Simulation summary

Formula  Space group  System  Method  Result  experiment
HgCoC4N4Se4  I-4  -0.8% biaxial strain in the (001) plane  HSE06 hybrid DFT  a 11.24 angstrom; c 5.427 angstrom; ρ 3.288 g/cm3; mean nearest-neighbor separation 1.507 angstrom; minimum first-shell distance around C 1.157 angstrom; d_max from C to its first coordination shell 1.157 angstrom  unstrained HgCoC4N4Se4 (I-4): a = 11.281, c = 4.621 Å (213 K, diffraction)
CH7P7O4  Pc  -  r2SCAN+D3(BJ)  a 3.748 angstrom; unit cell dimension b 8.695 angstrom; c 16.92 angstrom; ρ 1.823 g/cm3; mean nearest-neighbor separation 1.486 angstrom; β (conventional cell) 97.94 degrees  -
In2NSb  R3m  -  r2SCAN meta-GGA  a 3.961 angstrom; c 21.33 angstrom; ρ 6.282 g/cm3; mean nearest-neighbor separation 2.351 angstrom  -
GaY4Mg3  P4/mmm  +1.5% biaxial strain parallel to (001)  r2SCAN meta-GGA  a 3.784 angstrom; c 14.86 angstrom; ρ 3.889 g/cm3; mean nearest-neighbor separation 3.233 angstrom; minimum first-shell distance around Mg 3.271 angstrom; d_max from Mg to its first coordination shell 3.811 angstrom  -
Tl4Fe3Mn2  P-3m1  at a pressure of 12 GPa  r2SCAN meta-GGA  a 4.426 angstrom; c 8.536 angstrom; ρ 12.55 g/cm3; mean nearest-neighbor separation 2.659 angstrom; average nearest-neighbor distance at the 14-coordinate Tl site 2.944 angstrom  -
C4H3N3  Pc  -  HSE06+D3  a 5.684 angstrom; c 10.15 angstrom; ρ 1.420 g/cm3; mean nearest-neighbor separation 1.137 angstrom; β (conventional cell) 97.70 degrees; minimum first-shell distance around H 1.029 angstrom  a = 5.723, b = 3.696, c = 10.244 Å (158 K, on the paper's own axes)
rutile tantalum dioxide  -  -  r2SCAN meta-GGA  a 4.961 angstrom; c 2.855 angstrom; ρ 10.06 g/cm3; mean nearest-neighbor separation 2.003 angstrom; shortest interatomic distance involving Ta 2.003 angstrom  a = 4.709, c = 3.065 Å (tetragonal), density = 10 g/cm³ (tetragonal, 298 K)
Ge4SSeTe2  R3m  ordered, space group R3m, 40% unlike pairs  r2SCAN meta-GGA  a 4.021 angstrom; c 42.89 angstrom; ρ 5.448 g/cm3; mean nearest-neighbor separation 2.694 angstrom  -
SnInAg  C2/m  +1% strain applied along the [001] axis  r2SCAN meta-GGA  a 7.858 angstrom; unit cell dimension b 4.529 angstrom; c 8.792 angstrom; ρ 7.611 g/cm3; mean nearest-neighbor separation 2.835 angstrom; minimum first-shell distance around Ag 2.802 angstrom  -
ZnLaSi2  P21/m  -  r2SCAN meta-GGA  a 4.443 angstrom; unit cell dimension b 4.282 angstrom; c 8.694 angstrom; ρ 5.407 g/cm3; mean nearest-neighbor separation 2.620 angstrom; β (conventional cell) 104.8 degrees  -
Ta6V2HfC6  Immm  -  r2SCAN meta-GGA  a 4.432 angstrom; unit cell dimension b 9.162 angstrom; c 9.304 angstrom; ρ 12.64 g/cm3; mean nearest-neighbor separation 2.108 angstrom; minimum first-shell distance around Hf 2.210 angstrom  -
C28H14Cl2N4  P-1  +2.25% biaxial strain parallel to (001)  r2SCAN+D3(BJ)  a 7.371 angstrom; unit cell dimension b 8.175 angstrom; c 9.718 angstrom; ρ 1.516 g/cm3; mean nearest-neighbor separation 1.201 angstrom; minimum first-shell distance around N 1.170 angstrom  -
1T-niobium ditelluride  -  -1.6% strain applied along the [11-20] axis  r2SCAN+D3(BJ)  a 3.683 angstrom; c 6.896 angstrom; ρ 7.207 g/cm3; mean nearest-neighbor separation 2.790 angstrom; minimum first-shell distance around Nb 2.790 angstrom; d_max from Nb to its first coordination shell 2.799 angstrom  NbTe2 (P-3m1): a = 3.66 Å (nanostructure); unstrained NbTe2 (hexagonal): density = 7.6 g/cm³ (298 K)
Fe4PdCo2  I4mm  +1.6% biaxial strain parallel to (110)  r2SCAN meta-GGA  a 2.850 angstrom; c 21.21 angstrom; ρ 8.636 g/cm3; mean nearest-neighbor separation 2.458 angstrom; minimum first-shell distance around Fe 2.402 angstrom; d_max from Fe to its first coordination shell 2.967 angstrom  -
Sr2Cu3O5  Cmmm  -1.6% uniaxial strain along [100]  r2SCAN meta-GGA  a 3.853 angstrom; unit cell dimension b 19.51 angstrom; c 3.478 angstrom; ρ 5.663 g/cm3; mean nearest-neighbor separation 2.042 angstrom; minimum first-shell distance around Cu 1.893 angstrom  Sr2Cu3O5 (Cmmm): a = 3.929 Å (290 K, powder X-ray diffraction, on the paper's own axes)
InGa3Sb2As2  P3m1  +3.6% uniaxial strain along [1-100]  r2SCAN meta-GGA  a 4.339 angstrom; c 13.98 angstrom; ρ 5.354 g/cm3; mean nearest-neighbor separation 2.578 angstrom; minimum first-shell distance around Sb 2.629 angstrom; d_max from Sb to its first coordination shell 2.748 angstrom  -
Hf6NO  P-3  +1% biaxial strain parallel to (0001)  r2SCAN meta-GGA  a 5.619 angstrom; c 15.33 angstrom; ρ 13.09 g/cm3; mean nearest-neighbor separation 2.239 angstrom; minimum first-shell distance around N 2.225 angstrom; d_max from N to its first coordination shell 2.245 angstrom  -
VNO2F6  Cmmm  at 1 GPa  HSE06+D3  a 6.783 angstrom; unit cell dimension b 6.707 angstrom; c 5.421 angstrom; ρ 2.840 g/cm3; mean nearest-neighbor separation 1.576 angstrom; minimum first-shell distance around N 1.121 angstrom  -
Cr2W3  P4/mmm  -  r2SCAN meta-GGA  a 3.047 angstrom; c 15.24 angstrom; ρ 15.38 g/cm3; mean nearest-neighbor separation 2.628 angstrom  -
B5PAs2Sb2  Imm2  -  r2SCAN meta-GGA  a 3.475 angstrom; unit cell dimension b 3.478 angstrom; c 24.75 angstrom; ρ 5.310 g/cm3; mean nearest-neighbor separation 2.102 angstrom  -
TaSbRh6  P4/mmm  -  r2SCAN meta-GGA  a 3.894 angstrom; c 7.804 angstrom; ρ 12.91 g/cm3; mean nearest-neighbor separation 2.720 angstrom; minimum first-shell distance around Rh 2.709 angstrom; d_max from Rh to its first coordination shell 2.804 angstrom  -
AlIn6Sb7  R3m  -  r2SCAN meta-GGA  a 4.600 angstrom; c 78.80 angstrom; ρ 5.410 g/cm3; mean nearest-neighbor separation 2.800 angstrom  -
ScSe3  Cmcm  -2.4% strain applied along the [010] axis  r2SCAN+D3(BJ)  a 3.791 angstrom; unit cell dimension b 22.83 angstrom; c 3.792 angstrom; ρ 5.704 g/cm3; mean nearest-neighbor separation 2.737 angstrom; minimum first-shell distance around Sc 2.792 angstrom  -
HoBi2O4I  P4/mmm  -  DFT (PBEsol)  a 3.890 angstrom; c 9.494 angstrom; ρ 8.944 g/cm3; mean nearest-neighbor separation 2.421 angstrom  a = 3.897, c = 9.559 Å (diffraction)
Zn2HgBeSe4  R3m  +3% strain applied along the [0001] axis  r2SCAN meta-GGA  a 3.955 angstrom; c 41.06 angstrom; ρ 5.878 g/cm3; mean nearest-neighbor separation 2.420 angstrom; minimum first-shell distance around Be 2.247 angstrom; d_max from Be to its first coordination shell 2.383 angstrom  -
foordite tin niobate  -  -1.2% strain applied along the [100] axis  r2SCAN meta-GGA  a 16.97 angstrom; unit cell dimension b 4.912 angstrom; c 5.593 angstrom; ρ 5.708 g/cm3; mean nearest-neighbor separation 1.909 angstrom; minimum first-shell distance around O 1.836 angstrom  SnNb2O6 (C2/c): a = 17.12 Å (film, 20 nm, X-ray diffraction, on the paper's own axes)
ZrSiS (zirconium silicon sulfide)  P4/nmm  -2% biaxial strain parallel to (110)  r2SCAN meta-GGA  a 3.537 angstrom; c 7.944 angstrom; ρ 5.061 g/cm3; mean nearest-neighbor separation 2.560 angstrom; minimum first-shell distance around Si 2.464 angstrom; d_max from Si to its first coordination shell 2.786 angstrom  unstrained ZrSiS (tetragonal, P4/nmm): a = 3.544 Å, density = 4.91 g/cm³ (directly measured density)
NiMnSi4  P4/mmm  -  r2SCAN meta-GGA  a 2.753 angstrom; c 10.13 angstrom; ρ 4.889 g/cm3; mean nearest-neighbor separation 2.359 angstrom  -
PbRuLaSi  P21/m  +1% strain applied along the [010] axis  r2SCAN meta-GGA  a 4.543 angstrom; unit cell dimension b 4.460 angstrom; c 9.088 angstrom; ρ 8.751 g/cm3; mean nearest-neighbor separation 2.636 angstrom; minimum first-shell distance around Si 2.374 angstrom  -
C2N2O6S2  C2/c  at a pressure of 4.5 GPa  r2SCAN+D3(BJ)  a 6.390 angstrom; unit cell dimension b 7.407 angstrom; c 11.02 angstrom; ρ 2.711 g/cm3; mean nearest-neighbor separation 1.348 angstrom; minimum first-shell distance around C 1.277 angstrom  -
Ta9Ir  C2/m  +2% uniaxial strain along [010]  r2SCAN meta-GGA  a 13.79 angstrom; unit cell dimension b 4.743 angstrom; c 5.618 angstrom; ρ 17.11 g/cm3; mean nearest-neighbor separation 2.787 angstrom; minimum first-shell distance around Ta 2.775 angstrom  -
ZnAu5  P-62m  -1% strain applied along the [0001] axis  r2SCAN meta-GGA  a 5.004 angstrom; c 4.707 angstrom; ρ 17.08 g/cm3; mean nearest-neighbor separation 2.853 angstrom; minimum first-shell distance around Au 2.825 angstrom; d_max from Au to its first coordination shell 2.922 angstrom  -